Simulation summary

ZnCoAl₄O₈ (space group No. 216) | r²SCAN+U | formation energy: -2.9 eV per atom
AgBiGeTe3 (space group Imm2) | r²SCAN+rVV10 | formation energy: -0.1 eV per atom
BaSn3O4 (space group P-3m1) | DFT (r2SCAN) | formation energy: -1.7 eV per atom
Cs₃Au (space group No. 12) | DFT (r2SCAN) | formation energy: -0.2 eV per atom
CsGaTe₂ (space group No. 122) | r²SCAN+rVV10 | formation energy: -0.8 eV per atom
Pd8Pt7OsF48 (space group R-3) | r²SCAN0 | formation energy: -1.7 eV per atom
ordered CuGa₀.₈₇₅Al₀.₁₂₅O₂ (space group No. 12) | r²SCANh | formation energy: -1.6 eV per atom
Ba₂ZnN₂ (space group No. 139) | r²SCAN+rVV10 | formation energy: -0.7 eV per atom
NaScP₂S₆ (space group No. 43) | DFT (r2SCAN) | formation energy: -1.0 eV per atom
SnSe3 (space group Cmcm) | rev-vdW-DF2 | formation energy: -0.2 eV per atom
ZnAl10O16 (space group Cm) | DFT (r2SCAN) | formation energy: -3.1 eV per atom
GaSe₂ (space group No. 2) | DFT (r2SCAN) | formation energy: -0.5 eV per atom
delta-TiH₂, spin-restricted | DFT (r2SCAN) | formation energy: -0.5 eV per atom; vs lab value: TiH2 (Fm-3m): formation enthalpy -144.4 kJ/mol (powder, experimental value quoted from a compilation)
CdZr₆N₄ (space group No. 63) | DFT (r2SCAN) | formation energy: -1.4 eV per atom
ordered Ta₂.₅Nb₀.₅C₂ (space group No. 12) | DFT (r2SCAN) | formation energy: -0.6 eV per atom
Tl₇Bi (space group No. 139) | r²SCAN+rVV10 | formation energy: 0.0 eV per atom; vs lab value: Tl7Bi (phase not stated): formation enthalpy -23 kJ/mol (298 K)
Ca3MgO4 (space group Pm-3m) | hybrid DFT (HSE06) | formation energy: -2.8 eV per atom
Bi₇RhSb₂₄S₄₈ (space group No. 8) | r²SCAN+rVV10 | formation energy: -0.3 eV per atom
NaSr₂IO₆ (space group No. 14) | r²SCAN+rVV10 | formation energy: -2.1 eV per atom
rock-salt HfB (space group Fm-3m) | DFT (r2SCAN) | formation energy: -0.5 eV per atom; vs lab value: HfB (phase not stated): formation enthalpy -47 kcal/mol (298 K)
Y₂Se (space group No. 63) | r²SCAN+rVV10 | formation energy: -1.3 eV per atom
Ga3GeAs4 (space group I-42m) | r²SCAN+rVV10 | formation energy: -0.2 eV per atom
Cu₂BeSnTe₄ (space group No. 82) | r²SCAN+rVV10 | formation energy: -0.2 eV per atom
Sm₂O₃ (space group No. 71) | r²SCAN+rVV10 | formation energy: -3.7 eV per atom; vs lab value: Sm2O3 (phase not stated): formation enthalpy -1833 kJ/mol (298 K)
Y2CoGa8 (space group P4/mmm) | DFT (r2SCAN) | formation energy: -0.5 eV per atom
Cu₃Ag₄ (space group No. 139) | DFT (r2SCAN) | formation energy: 0.1 eV per atom
CaLaAl (space group P63/mmc) | DFT (r2SCAN) | formation energy: -0.3 eV per atom
CuZn2GaSe4 (space group I-4) | r²SCAN+rVV10 | formation energy: -0.7 eV per atom
YInSe2 (space group R-3m) | r²SCAN+rVV10 | formation energy: -1.5 eV per atom
Cd₃TeO₆ (space group No. 14) | DFT (r2SCAN) | formation energy: -1.3 eV per atom
Hf₂MoIn (space group No. 123) | DFT (r2SCAN) | formation energy: -0.3 eV per atom
PtBe₇Sn₈As₁₆ (space group No. 82) | DFT (r2SCAN) | formation energy: -0.2 eV per atom